| Compound | Symmetry | Case | Functional | Remark | Result | expt. |
|---|---|---|---|---|---|---|
| NbAg2Cu | P4/mmm | - | PBEsol+SOC | - | theoretical E_gap 0.00 eV | - |
| Ru₂Cu intermetallic | I4/mmm, no. 139 | - | DFT (r2SCAN) | - | phonon contribution to the basal-plane electrical resistivity at 300 K 6.040 micro-ohm cm; phonon-induced electrical resistivity in the c direction at 300 K 11.59 micro-ohm cm; λ_ep 0.295; electron mean free path (EMFP) at 300 K 10.72 nm | - |
| CaSb₂O₆ | C2/m, no. 12 | - | DFT (PBEsol) | - | ε(0) 10.8 | - |
| Nb4CN3 | Pm | - | DFT (PBEsol) | - | volume per atom 11.7 Å^3/atom | - |
| VTi₃C₂N₂ | R3̄m, no. 166 | - | HISS | - | theoretical E_gap 0.00 eV | - |
| ordered AlAs₀.₄Sb₀.₆ | I4̄m2, no. 119 | +1% biaxial strain parallel to (001) | DFT (PBEsol) | - | volume per atom 26.9 Å^3/atom | - |
| ZrTiPt2Si2 | P-4m2 | - | DFT (PBEsol) | - | lowest Γ-point phonon frequency excluding acoustic modes (imaginary reported as negative) 104.7 cm-1 | - |
| LaAg2Al2 | I4/mmm | - | DFT (r2SCAN) | - | lattice parameter a 4.534 angstrom; c-axis lattice parameter 10.46 angstrom; mass per unit volume 6.308 g/cm³; mean NN distance 2.769 angstrom; shortest bond length from Ag to its first coordination sphere 2.630 angstrom; longest Ag–neighbour distance in the first coordination sphere 2.630 angstrom | - |
| InAl4P5 | R3m | at 4.5 GPa | r²SCAN+D3(BJ) | - | volume per atom 20.3 Å^3/atom | - |
| barium zinc bismuth hydride BaZnBiH | P3m1, no. 156 | - | MACE-MPA-0 (machine-learned potential) | - | Hill shear modulus 23.37 GPa; modulus of elasticity (Hill average) 58.80 GPa; elastic constant C11 80.51 GPa; elastic constant C12 28.77 GPa; elastic constant C13 25.62 GPa; elastic constant C33 52.26 GPa | - |
| ordered Cd₀.₇₅Zn₀.₂₅O | Pm, no. 6 | - | SOGGA11-X | - | theoretical E_gap 3.19 eV | Cd0.75Zn0.25O (alloy, Fm-3m): optical gap = 2.8 eV |
| PbSi3CGe3 | Pmm2 | - | DFT (r2SCAN) | - | mass per unit volume 5.323 g/cm³; mean NN distance 2.185 angstrom; lattice parameter a 3.889 angstrom; b lattice parameter 7.626 angstrom; c-axis lattice parameter 5.484 angstrom; average Pb-site bond length (2 nearest neighbors) 2.379 angstrom | - |
| ordered GeZr₀.₅Ti₀.₅O₄ | Cmm2, no. 35 | same cell size and shape as Hf₂ZrTiO₈ | DD-RSH-CAM | - | theoretical E_gap 4.46 eV | - |
| β-AgMgSb | - | - | r²SCAN+rVV10 | - | DOS near E_F (about ±0.2 eV) 0.109 states/eV per atom | - |
| SnGe | P-6m2 | -1% uniaxial strain along [0001] | DFT (LDA) | - | theoretical E_gap 0.00 eV | - |
| ordered Zr₀.₅Hf₀.₅Ru | P4/mmm, no. 123 | - | DFT (PBEsol) | without LO-TO splitting | highest phonon wavenumber at q = 0 (without LO–TO splitting) 252 cm-1 | - |
| HgBe3S2Se2 | Pmm2 | - | WC | - | theoretical min. direct gap 1.406 eV | - |
| Mn3Zn2Al | Cmmm | - | PET-OMat-S (machine-learned potential) | - | volume per atom 13.4 Å^3/atom | - |
| Ge₃Si₄ | R3m, no. 160 | - | DFT (r2SCAN) | without LO-TO splitting | highest phonon wavenumber at q = 0 (without LO–TO splitting) 503 cm-1 | - |
| Sc₄LaP₄As | Imm2, no. 44 | - | SevenNet-l3i5 (machine-learned potential) | - | transverse elastic wave velocity in the polycrystal 2.939 km/s; Debye temperature from elastic wave velocities 355.8 K | - |
| SnTiSSe₃ | P3m1, no. 156 | at p = 1.5 GPa | optB88-vdW | - | volume per atom 22.9 Å^3/atom | - |
| CoNiAgIr | Pmm2 | -0.5% uniaxial strain along [010] | hybrid DFT (HSE06) | - | theoretical E_gap 0.00 eV | - |
| MgTi₂Cr intermetallic | P4/mmm, no. 123 | - | HISS | - | elastic constant C44 48.99 GPa | - |
| TaNb₂Pd₆Al₃ intermetallic | Cmmm, no. 65 | - | PET-OMAD-S (machine-learned potential) | - | volume per atom 14.9 Å^3/atom | - |
| SrGeNb2O8 | C2/m | -1% biaxial strain in the (001) plane | hybrid DFT (HSE06) | - | volume per atom 15.1 Å^3/atom | - |
| Sr₂AgMg intermetallic | Amm2, no. 38 | - | DFT (PBEsol) | - | lowest Γ-point phonon frequency excluding acoustic modes (imaginary reported as negative) 69.60 cm-1 | - |
| Ca₂PtIn intermetallic | P4/mmm, no. 123 | - | DFT (r2SCAN) | doubtful | average electron speed at the Fermi level 6.802 10⁵ m/s | - |
| MgPt | P4/mmm | - | SCAN | - | volume per atom 14.9 Å^3/atom | - |
| Ag2LaAs2 | P-3m1 | - | DFT (r2SCAN) | - | ρ_0λ along c 14.92 10⁻¹⁶ Ω m² | - |
| V₃W₅ intermetallic | P4/mmm, no. 123 | - | DFT (PBEsol) | - | elastic constant C33 470.1 GPa; elastic constant C44 85.45 GPa; Poisson's ratio ν_H in the Hill approximation 0.331; aggregate compressional wave velocity V_P 5.229 km/s; transverse elastic wave velocity in the polycrystal 2.629 km/s; Debye temperature from elastic wave velocities 359.4 K | - |
| aluminum tungsten oxide Al₂WO₆ | P3̄1m, no. 162 | - | DFT (PBEsol) | - | heat of formation -2.66 eV per atom | - |
| ruthenium bromide RuBr₃ | C2/m, no. 12 | - | PBEsol+DMFT | - | largest lasting magnetic moment of any d shell in the paramagnetic regime 0.793 μ_B; largest instantaneous d-shell moment m_inst 1.491 μ_B; QP mass enhancement 2.324 | - |